Calculated properties

* delta-vanadium(III) nitride: GFN1-xTB (tight binding) (remark: without LO-TO splitting) maximum zone-center phonon frequency (no LO-TO splitting) 350 1/cm
* orthorhombic PdNi3Si4 (Amm2): MACE-MPA-0 (machine-learned potential) lowest optical-branch frequency at the BZ center (negative for an imaginary mode) 112.9 1/cm
* D022 tantalum trialuminide: PET-OMAD-S (machine-learned potential) V/N 15.6 Å³/atom; vs expt.: volume 15.75 Å³/atom (293 K, diffraction)
* HfZrTe2Se2, isolated sheet, +0.8% in-plane biaxial strain: hybrid DFT (HSE06) electron affinity (EA) 4.78 eV
* monoclinic Pb3Zr2TiO9 (Pm): DFT (r2SCAN) V/N 14.1 Å³/atom
* cubic Cr3Si (trichromium silicide) (Fm-3m), biaxially strained by +1% in the (110) plane: DFT (PBEsol) V/N 11.4 Å³/atom; vs expt.: unstrained Cr3Si (Pm-3n): volume 11.81 Å³/atom (diffraction)
* orthorhombic BaRbFe4As4 (Cmmm), AFM stacking of FM (001) layers: DFT (r2SCAN) (remark: doubtful: it includes the strain energy of another functional's geometry) relative energy vs. the run started from ferromagnetic order -359.1 meV per Fe atom
* orthorhombic In2GaP3 (Imm2), +1.5% strain applied along the [100] axis: GW (G0W0@PBEsol) calculated band-gap energy 1.62 eV
* Li2HfO3 (C2/c): HSE06@PBE calculated band-gap energy 6.23 eV
* D019 V3Sn: DFT (PBEsol) density of electronic states g(E) within roughly 0.2 eV on either side of the Fermi level 1.330 states/eV per atom
* cubic Ca2TiSnO6 (Fm-3m): DFT (PBE) (remark: doubtful) electron effective mass m* 2.10 m0
* HfZrNb2S8 (C2/m): DFT (r2SCAN) density of electronic states g(E) within roughly 0.4 eV on either side of the Fermi level 0.372 states/eV per atom
* Ta2Nb3N5 (P-6m2): DFT (PBEsol) a-axis lattice constant 2.931 Å, lattice parameter c 14.32 Å, density 11.08 g cm⁻³, mean nearest-neighbour (NN) spacing 2.214 Å
* CdTeMoO6, sheet: DFT (PBEsol) electron affinity (EA) 4.76 eV
* orthorhombic SiC (carborundum) (Pmm2), biaxially strained by +2.4% in the (010) plane: DFT (r2SCAN) (remark: doubtful) strain-induced change in total energy 13.16 meV/atom
* monoclinic Nb3V3S8 (Pm), biaxially strained by +2.4% in the (100) plane: DFT (PBEsol) a-axis lattice constant 9.184 Å, b-axis lattice constant 3.354 Å, lattice parameter c 9.502 Å, density 4.552 g cm⁻³, mean nearest-neighbour (NN) spacing 2.388 Å, shortest S nearest-neighbour distance 2.339 Å